formula	space group	case	method	remark	result	experiment
TaSnTiS6	P3m1	uniaxially strained by +1% along [11-20]	optB88-vdW	-	density of states within about 0.2 eV of the Fermi level 0.332 states/eV per atom; energy relative to the unstrained cell 0.918 meV/atom; uniaxial stress, positive in tension 1.294 GPa	-
HgSr2AsSb	Cmc2_1	-	r2SCAN	-	volume 31.4 Å³ per atom	-
WMo2CrC4	Imm2	Imm2 order with 67% unlike pairs	r2SCAN	-	density of states within about 0.4 eV of the Fermi level 0.246 states/eV per atom; energy relative to the Amm2 order -0.386 meV/atom	-
Ti2WS6	P-6m2	cell parameters taken from WMo2S6	PBEsol+DMFT	-	largest lasting moment of a d shell in the paramagnet 0.015 μB; largest instantaneous moment of a d shell 1.483 μB; mass enhancement of the quasiparticles 1.052	-
LiLa2NbO6	R3	-	BEEF-vdW	-	energy of formation -3.13 eV per atom	-
Ta2WGe2	P4/mbm	+1.5% biaxial strain in the (001) plane	mBEEF	-	density of states within about 0.2 eV of the Fermi level 0.559 states/eV per atom	-
NiInCo4	P-6m2	-	r2SCAN+rVV10	-	bulk modulus 169 GPa	-
GaNbTiHf	P4mm	cell parameters taken from HfTiNbSn	LDA	-	calculated band gap 0.00 eV	-
Mn (manganese)	Fm-3m	P = 10 GPa	HSE06	doubtful: it includes the strain energy of another functional's geometry	enthalpy relative to the P63/mmc structure -37.37 meV/atom	-
AlTa	P4/mmm	cell parameters taken from TaRu	HLE17	-	density of states within about 0.2 eV of the Fermi level 0.755 states/eV per atom; mean Fermi velocity 4.833 10⁵ m/s	-
V3Ti3C4	P3m1	-	LDA	-	net moment 0.07 μB per atom	-
C9H10P2	P21	-	LDA	-	hole mass (harmonic mean over directions) 6.658 m_e	-
Hf2Zr2Se7Te	Cm	-	vdW-DF-cx	-	density of states within about 0.4 eV of the Fermi level 0.164 states/eV per atom	-
Li4BaSb2	R-3m	strained +4.5% in shear between [0001] and [11-20]	GW (G₀W₀@r2SCAN)	-	calculated band gap 1.19 eV	-
AlGaLi2O4	Pmn2_1	-	PBEsol	-	density 3.506 g/cm³; mean distance to the nearest neighbour 1.831 Å; lattice constant a 6.087 Å; lattice constant b 5.487 Å; lattice constant c 4.951 Å; mean distance from the Ga site to its 4 nearest neighbours 1.860 Å	-
PbZrBaO5	C2/c	(100) biaxial strain, ε = -1%	r2SCAN	-	hole mass (harmonic mean over directions) 0.746 m_e; energy relative to the unstrained cell 2.454 meV/atom; mean in-plane stress, positive in tension -2.072 GPa	-
NaCNS	Pbcm	-	LDA	-	hole mass (harmonic mean over directions) 2.117 m_e	-
Al3Cu4PtAg2	P3m1	-	r2SCAN	-	volume 15.8 Å³ per atom	-
Hg3Cd3Se5Te	P3m1	-	LDA	-	volume 29.2 Å³ per atom	-
Al5Cu4Ir	C2/m	-	PBEsol	-	volume 13.9 Å³ per atom	-
Ga2Co	P4/mmm	-	r2SCAN	-	energy of formation -0.23 eV per atom	-
InKSe2	R-3m	cell parameters taken from AgInSe2	mBEEF	-	calculated band gap 2.37 eV	InKSe2 (C2/c): optical gap 2.71 eV (at an unstated temperature, from a Tauc plot of absorption, on a film)
CuFeS2 (copper iron sulfide)	I-4	uniaxially strained by +1.5% along [001]	SevenNet-0 (machine-learned potential)	-	energy relative to the unstrained cell 0.368 meV/atom; uniaxial stress, positive in tension 0.439 GPa	-
LuIrSi3	I4mm	-	PET-OMat-S (machine-learned potential)	-	shear modulus (Hill average) 44.78 GPa; Young's modulus (Hill average) 120.7 GPa; elastic constant C11 163.5 GPa; elastic constant C12 112.3 GPa; elastic constant C13 102.6 GPa; elastic constant C33 236.7 GPa	-